First-principles data

| Formula | Symmetry | System | Method | Result | experiment |
|---|---|---|---|---|---|
| RuMnTa2 | #123 | - | DFT-PBEsol | lattice parameter a 3.061 Å; lattice parameter c 6.257 Å; D_calc 14.67 g/cc; average nearest-neighbour interatomic distance 2.647 Å | - |
| 2H-TaLiS2 | - | - | DFT-PBEsol | lattice parameter a 3.316 Å; lattice parameter c 12.84 Å; D_calc 6.849 g/cc; average nearest-neighbour interatomic distance 2.486 Å | - |
| Ag5Ti2 | #139 | - | DFT-r2SCAN | lattice parameter a 2.899 Å; lattice parameter c 28.67 Å; D_calc 8.755 g/cc; average nearest-neighbour interatomic distance 2.867 Å; shortest bond length from Ag to its first coordination sphere 2.899 Å; longest Ag–neighbour distance in the first coordination sphere 2.931 Å | - |
| SnGe4Se5 | C2/m | -1% uniaxial strain along [100] | DFT-r2SCAN | lattice parameter a 13.26 Å; unit cell dimension b 4.041 Å; lattice parameter c 9.896 Å; D_calc 5.776 g/cc; average nearest-neighbour interatomic distance 2.764 Å; shortest bond length from Se to its first coordination sphere 2.718 Å | - |
| Al6C3N2 | #166 | - | DFT-r2SCAN | lattice parameter a 3.256 Å; lattice parameter c 40.25 Å; D_calc 3.045 g/cc; average nearest-neighbour interatomic distance 1.898 Å | a = 3.248, c = 40.03 Å (X-ray diffraction), density = 3.076 g/cm³ (X-ray density, X-ray diffraction) |
| Mn3VTe8 | #166 | - | rev-vdW-DF2 | lattice parameter a 7.476 Å; lattice parameter c 19.16 Å; D_calc 6.642 g/cc; average nearest-neighbour interatomic distance 2.674 Å | - |
| Cu3BaO4 | #65 | - | DFT-r2SCAN | lattice parameter a 5.518 Å; unit cell dimension b 10.99 Å; lattice parameter c 3.945 Å; D_calc 5.440 g/cc; average nearest-neighbour interatomic distance 2.032 Å; shortest bond length from Cu to its first coordination sphere 1.919 Å | a = 5.5, b = 10.98, c = 3.92 Å (diffraction, on the paper's own axes) |
| C6H12AgN2O8 | P-1 | -2.4% biaxial strain in the (001) plane | r²SCAN+D3(BJ) | lattice parameter a 4.551 Å; unit cell dimension b 6.273 Å; lattice parameter c 9.356 Å; D_calc 2.247 g/cc; average nearest-neighbour interatomic distance 1.157 Å; shortest bond length from N to its first coordination sphere 1.286 Å | - |
| TiZr2C2 | Immm | +1% biaxial strain in the (001) plane | DFT-r2SCAN | lattice parameter a 3.257 Å; unit cell dimension b 4.755 Å; lattice parameter c 9.473 Å; D_calc 5.758 g/cc; average nearest-neighbour interatomic distance 2.234 Å; shortest bond length from Ti to its first coordination sphere 2.225 Å | - |
| Ge3SeTe2 | Pmmn | +1.2% uniaxial strain along [100] | DFT-r2SCAN | lattice parameter a 4.206 Å; unit cell dimension b 12.38 Å; lattice parameter c 6.000 Å; D_calc 5.869 g/cc; average nearest-neighbour interatomic distance 2.752 Å; shortest bond length from Te to its first coordination sphere 2.866 Å | - |
| TaMoIr2Co4 | Cmmm | - | DFT-PBEsol | lattice parameter a 7.280 Å; unit cell dimension b 7.400 Å; lattice parameter c 3.694 Å; D_calc 14.97 g/cc; average nearest-neighbour interatomic distance 2.573 Å | - |
| Mo2TiWTe8 | #44 | -1.2% axial strain in the [010] direction | r²SCAN+rVV10 | lattice parameter a 3.585 Å; unit cell dimension b 27.73 Å; lattice parameter c 6.251 Å; D_calc 7.722 g/cc; average nearest-neighbour interatomic distance 2.731 Å; shortest bond length from Mo to its first coordination sphere 2.729 Å | - |
| Al4Ni2PtIr | #107 | +1.5% axial strain in the [110] direction | DFT-r2SCAN | lattice parameter a 4.081 Å; lattice parameter c 12.50 Å; D_calc 9.776 g/cc; average nearest-neighbour interatomic distance 2.537 Å; shortest bond length from Ir to its first coordination sphere 2.536 Å; longest Ir–neighbour distance in the first coordination sphere 3.138 Å | - |
| C6H16CoN10O8 | #2 | - | HSE06+D3 | lattice parameter a 6.062 Å; unit cell dimension b 6.435 Å; lattice parameter c 9.442 Å; D_calc 1.968 g/cc; average nearest-neighbour interatomic distance 1.148 Å; shortest bond length from O to its first coordination sphere 0.973 Å | - |
| Sn2SeTe | Cm | - | r²SCAN+rVV10 | lattice parameter a 11.97 Å; unit cell dimension b 4.323 Å; lattice parameter c 4.638 Å; D_calc 6.144 g/cc; average nearest-neighbour interatomic distance 2.801 Å; lattice parameter β (conventional cell) 91.72 deg | - |
| Pt5Pd3Fe | #44 | spin-unpolarized | DFT-r2SCAN | lattice parameter a 3.868 Å; unit cell dimension b 8.249 Å; lattice parameter c 8.243 Å; D_calc 17.05 g/cc; average nearest-neighbour interatomic distance 2.686 Å | - |
| In12Mn | #204 | at 1 GPa | DFT-r2SCAN | lattice parameter a 8.609 Å; D_calc 7.458 g/cc; average nearest-neighbour interatomic distance 3.102 Å; shortest bond length from In to its first coordination sphere 3.102 Å; longest In–neighbour distance in the first coordination sphere 3.286 Å; volume change -2.194 % | - |
| AuK2Cs3As2 | #166 | - | DFT-HSE06 | lattice parameter a 6.070 Å; lattice parameter c 27.90 Å; D_calc 4.609 g/cc; average nearest-neighbour interatomic distance 3.182 Å | - |
| Zr3S2Te4 | #156 | - | r²SCAN+D3(BJ) | lattice parameter a 3.872 Å; lattice parameter c 19.47 Å; D_calc 5.571 g/cc; average nearest-neighbour interatomic distance 2.752 Å | - |
| ZnSnEu3Te5 | #160 | under biaxial strain of +3% in the (0001) plane | DFT-PBEsol | lattice parameter a 4.531 Å; lattice parameter c 52.75 Å; D_calc 6.788 g/cc; average nearest-neighbour interatomic distance 3.128 Å; shortest bond length from Zn to its first coordination sphere 2.970 Å; longest Zn–neighbour distance in the first coordination sphere 3.003 Å | - |
| Al2NiRu4W | #166 | under biaxial strain of +1.2% in the (10-10) plane | DFT-r2SCAN | lattice parameter a 4.235 Å; lattice parameter c 20.87 Å; D_calc 10.66 g/cc; average nearest-neighbour interatomic distance 2.572 Å; shortest bond length from Ru to its first coordination sphere 2.556 Å; longest Ru–neighbour distance in the first coordination sphere 3.016 Å | - |
| AlLu4Mg3 | #123 | under biaxial strain of +1.2% in the (001) plane | DFT-r2SCAN | lattice parameter a 3.690 Å; lattice parameter c 14.53 Å; D_calc 6.712 g/cc; average nearest-neighbour interatomic distance 3.166 Å; shortest bond length from Mg to its first coordination sphere 3.203 Å; longest Mg–neighbour distance in the first coordination sphere 3.732 Å | - |
| Cu4AlInS6 | Cm | -1% uniaxial strain along [001] | DFT-r2SCAN | lattice parameter a 6.513 Å; unit cell dimension b 11.41 Å; lattice parameter c 6.460 Å; D_calc 4.310 g/cc; average nearest-neighbour interatomic distance 2.275 Å; shortest bond length from Cu to its first coordination sphere 2.245 Å | - |
| BiSr3O6 | #148 | -0.5% axial strain in the [0001] direction | DFT-r2SCAN | lattice parameter a 6.228 Å; lattice parameter c 14.73 Å; D_calc 5.718 g/cc; average nearest-neighbour interatomic distance 2.214 Å; shortest bond length from Bi to its first coordination sphere 2.101 Å; longest Bi–neighbour distance in the first coordination sphere 2.101 Å | - |